GGA-PBEsol predicts that barium manganese arsenide (I4/mmm, No. 139) (+3% biaxial strain in the (110) plane) has a theoretical electronic band gap of 0.00 eV. In the lab, unstrained BaMn2As2 (I4/mmm) shows a band gap of 0.86 eV (single crystal, infrared transmission). LAK gives Na2H8AsPO10 (Pm, No. 6) (at 3 GPa) (remark: doubtful: the cell isn't fully relaxed) a theoretical electronic band gap of 5.20 eV. GFN1-xTB (tight binding) gives h-boron nitride (P63/mmc, No. 194) (-0.8% uniaxial strain along [11-20]) a lowest Γ-point phonon frequency excluding acoustic modes (imaginary reported as negative) of 18.25 1/cm. GGA-PBE predicts that niobium hemicarbide (Pbcn, No. 60) has a density of electronic states g(E) within roughly 0.4 eV on either side of the Fermi level of 0.499 states/eV per atom. GGA-PBEsol predicts that HfMoSi (Pnma, No. 62) (+4.5% biaxial strain in the (001) plane) has an elastic strain energy of 70.49 meV/atom and an average in-plane stress (tensile positive) of 14.49 GPa. PET-MAD-S 1.6 (machine-learned potential) gives Lu6ZnGeC2 (P4/mmm, No. 123) an atomic volume of 20.2 Å³/atom. rigid-ion Morse (force field) predicts that rhombohedral barium metatitanate (+3% uniaxial strain along [0001]) (remark: doubtful) has an elastic strain energy of 10.67 meV/atom and a uniaxial stress (tension positive) of 8.819 GPa. HSE06@PBE predicts that a freestanding sheet of germanium(II) selenide has an ionization energy of 4.76 eV. GGA-PBE gives Zr2W3N5 (R-3m, No. 166) (on the lattice of Zr2V3N5) a density of electronic states g(E) within roughly 0.2 eV on either side of the Fermi level of 0.448 states/eV per atom. GFN1-xTB (tight binding) predicts that Ga4Al2P5As (Cm) (+1% biaxial strain in the (001) plane) has an elastic strain energy of 1.620 meV/atom and an average in-plane stress (tensile positive) of 1.160 GPa. PBE+D3 gives La2S2Te (I4/mmm, No. 139) (at 6 GPa) (remark: doubtful) a conduction-band effective mass of 0.45 m0. SevenNet-l3i5 (machine-learned potential) gives OsRh3B8 (Amm2, No. 38) an E_form of -0.27 eV atom⁻¹. GGA-PBE predicts that Sr2TiSnO6 (P4/mmm) has an atomic volume of 13.1 Å³/atom. GGA-PBEsol gives Sr2HfTiO6 (Pmm2, No. 25) (+2.4% biaxial strain in the (001) plane) an atomic volume of 13.3 Å³/atom. GGA-PBE gives YLuF6 (P2/m) (remark: doubtful) a lowest Γ-point phonon frequency excluding acoustic modes (imaginary reported as negative) of 50.75 1/cm. GGA-PBE gives Ba2FeTaO6 (P4/mmm) (+3% biaxial strain in the (001) plane) (remark: not the ground state) an εzz (z normal to the (001) plane) of -2.893 %. r²SCAN predicts that PbSi2C2Sn (P3m1, No. 156) has a density of electronic states g(E) within roughly 0.2 eV on either side of the Fermi level of 0.261 states/eV per atom. DFT-LDA predicts that a freestanding sheet of chromium diselenide (+4% uniaxial strain in its plane, at right angles to a shortest lattice vector, other dimensions held) has a work function φ of 5.79 eV. DFT-LDA predicts that Li2OsFeN6 (R-3, No. 148) has a density of electronic states g(E) within roughly 0.2 eV on either side of the Fermi level of 0.722 states/eV per atom and a highest spin moment of any atom of 0.204 μB. GGA-PBEsol gives Nowotny–Juza lithium zinc phosphide (-2% biaxial strain in the (001) plane) a reciprocal of the direction-averaged inverse hole effective mass of 0.220 m0, an elastic strain energy of 6.296 meV/atom and an average in-plane stress (tensile positive) of -3.253 GPa. GGA-PBE predicts that gallium orthoborate (R-3c, No. 167) (on the lattice of InBO3) has a theoretical electronic band gap of 1.60 eV. DFT-LDA predicts that In4GaSb5 (I-4m2, No. 119) has an atomic volume of 32.5 Å³/atom. GGA-PBEsol gives TlGaTe2 (I4/mcm) (-4.5% uniaxial strain along [001], other dimensions held) (remark: without LO-TO splitting) a maximum zone-center phonon frequency (no LO-TO splitting) of 228 1/cm. GGA-PBE predicts that Cu2SSe (P3m1, No. 156) has an atomic volume of 19.3 Å³/atom. PBE0@PBE predicts that Ga2AlAs3 (P3m1, No. 156) (-2.25% biaxial strain in the (0001) plane) has a theoretical minimum vertical band gap of 2.406 eV. DFT-LDA predicts that Cr3AlN (Pm-3m, No. 221) (on the lattice of Cr3GaN) has a magnetization M of 0.00 μB/atom. GGA-PBEsol predicts that IrSn4 (Ccce) has a density of electronic states g(E) within roughly 0.2 eV on either side of the Fermi level of 0.444 states/eV per atom. optB88-vdW gives La2MoSbTe2 (P-4m2) (remark: doubtful: it includes the strain energy of another functional's geometry) an E_form of -0.63 eV atom⁻¹. GGA-PBE gives t-lanthanum orthoniobate (+0.5% biaxial strain in the (001) plane) a lowest Γ-point phonon frequency excluding acoustic modes (imaginary reported as negative) of 93.28 1/cm. PBE+D3(BJ) predicts that HfSnS2Se2 (P3m1, No. 156) (+3% biaxial strain in the (0001) plane) has an elastic strain energy of 17.88 meV/atom and an average in-plane stress (tensile positive) of 3.856 GPa. PET-OMat-S (machine-learned potential) predicts that CoNiSi4 (P4/mmm, No. 123) (-1% uniaxial strain along [001]) has a lowest Γ-point phonon frequency excluding acoustic modes (imaginary reported as negative) of 161.2 1/cm. revPBE gives Ni3AgCu2Bi2 (Pmm2, No. 25) a theoretical electronic band gap of 0.00 eV.